According to HSE06 hybrid DFT, HfSiO4 (space group F-43m) (remark: without LO-TO splitting) has a highest phonon wavenumber at q = 0 (without LO–TO splitting) of 1091 1/cm. In experiments on HfSiO4 (I41/amd), the highest zone-centre phonon is 1018 cm⁻¹ (Raman spectroscopy).
According to EAM (force field), dhcp aluminum (space group P63/mmc) ((0001) plane strained biaxially by +2.25%) (remark: without LO-TO splitting) has a highest phonon wavenumber at q = 0 (without LO–TO splitting) of 316 1/cm.
According to MACE-MPA-0 (machine-learned potential), PdCoTi2 (space group P4/mmm) (remark: without LO-TO splitting) has a highest phonon wavenumber at q = 0 (without LO–TO splitting) of 254 1/cm.
At the HSE06 hybrid DFT level, Hg2U (space group P6/mmm) (remark: doubtful; without LO-TO splitting) shows a highest phonon wavenumber at q = 0 (without LO–TO splitting) of 110 1/cm.
According to r2SCAN meta-GGA, InRu2Pa (space group Fm-3m) ((001) plane strained biaxially by +1.6%) (remark: without LO-TO splitting) has a highest phonon wavenumber at q = 0 (without LO–TO splitting) of 165 1/cm.
At the MACE-MPA-0 (machine-learned potential) level, Au2TeS (space group Cmc21) (remark: without LO-TO splitting) shows a highest phonon wavenumber at q = 0 (without LO–TO splitting) of 261 1/cm.
At the PET-OMat-S (machine-learned potential) level, rock-salt ZrN (space group Fm-3m) (remark: without LO-TO splitting) shows a highest phonon wavenumber at q = 0 (without LO–TO splitting) of 462 1/cm.
At the SevenNet-l3i5 (machine-learned potential) level, Ni3PdZr2HfP4 (space group Pm) (remark: without LO-TO splitting) shows a highest phonon wavenumber at q = 0 (without LO–TO splitting) of 382 1/cm.
At the r2SCAN meta-GGA level, β-uranium disilicide (space group P6/mmm) ((10-10) plane strained biaxially by +3%) (remark: without LO-TO splitting) shows a highest phonon wavenumber at q = 0 (without LO–TO splitting) of 475 1/cm.
According to PET-OMat-S (machine-learned potential), Sc2KBr6 (space group P-31m) (remark: without LO-TO splitting) has a highest phonon wavenumber at q = 0 (without LO–TO splitting) of 256 1/cm.
According to rigid-ion Morse (force field), titanium orthosilicate (space group Cmmm) (remark: without LO-TO splitting) has a highest phonon wavenumber at q = 0 (without LO–TO splitting) of 953 1/cm.
At the HSE06 hybrid DFT level, In2Cu2NiAuTi2 (space group P-4m2) (remark: without LO-TO splitting) shows a highest phonon wavenumber at q = 0 (without LO–TO splitting) of 253 1/cm.
According to PET-OMAD-S (machine-learned potential), AlGa4In2P7 (space group R3m) (remark: without LO-TO splitting) has a highest phonon wavenumber at q = 0 (without LO–TO splitting) of 437 1/cm.
At the PET-OMat-S (machine-learned potential) level, Pt6TiCd (space group P4/mmm) (remark: without LO-TO splitting) shows a highest phonon wavenumber at q = 0 (without LO–TO splitting) of 224 1/cm.
At the r2SCAN meta-GGA level, Ga5CoU (space group P4/mmm) (+2% axial strain in the [001] direction) (remark: without LO-TO splitting) shows a highest phonon wavenumber at q = 0 (without LO–TO splitting) of 260 1/cm.
At the PET-OMat-S (machine-learned potential) level, Fe3Zn2Sn (space group P-3m1) (remark: without LO-TO splitting) shows a highest phonon wavenumber at q = 0 (without LO–TO splitting) of 246 1/cm.